[PBE+D3] NaH (sodium hydride) [Fm-3m]: computed bandgap energy = 3.85 eV
[PET-OMAD-S (machine-learned potential)] Y2Sc2AlN5 [R3m]: mean atomic volume = 11.8 Å³ per atom
[DFT (PBEsol)] CuZn2ScS4 [I-42m]: heat of formation = -0.99 eV atom⁻¹
[DFT (PBE)] BVO4 [Cmmm], at 15 GPa: electronic DOS in a window of about ±0.2 eV centered on the Fermi energy = 0.131 states/eV per atom
[DFT (PBEsol)] GeSi2N4 [Pm]: heat of formation = -0.85 eV atom⁻¹
[SevenNet-l3i5 (machine-learned potential)] Hf4VCN4 [R3m]: lowest zone-centre optic mode frequency (negative when imaginary) = 61.81 cm-1
[DFT (PBEsol)] NbWGe2Si2 [Cm], (001) in-plane biaxial strain of +2%, no out-of-plane cell relaxation: ⟨dNN⟩ = 2.686 Å, minimum distance from Nb to its nearest neighbors = 2.699 Å, longest Nb bond length in the first coordination shell = 2.829 Å
[PET-MAD-S 1.6 (machine-learned potential)] RbAu (rubidium auride) [Pm-3m]: mean atomic volume = 33.7 Å³ per atom; vs measured: volume 34.64 Å³/atom (diffraction)
[CHGNet 0.3.0 (machine-learned potential)] AgTaO3 (silver tantalate) [P4/mbm]: mean atomic volume = 12.5 Å³ per atom; vs measured: AgTaO3 (R3c): volume 12.10 Å³/atom (diffraction)
[DFT-LDA] GeSi2O6 [C2]: computed direct band gap = 4.885 eV
[DFT (PBEsol)] Cu2InGaO4 [P-3m1], under +1.12% shear between [1-100] and [0001]: ⟨dNN⟩ = 1.899 Å, minimum distance from Ga to its nearest neighbors = 2.046 Å, longest Ga bond length in the first coordination shell = 2.048 Å
[DFT-LDA] AuCd-type MoPt: computed bandgap energy = 0.00 eV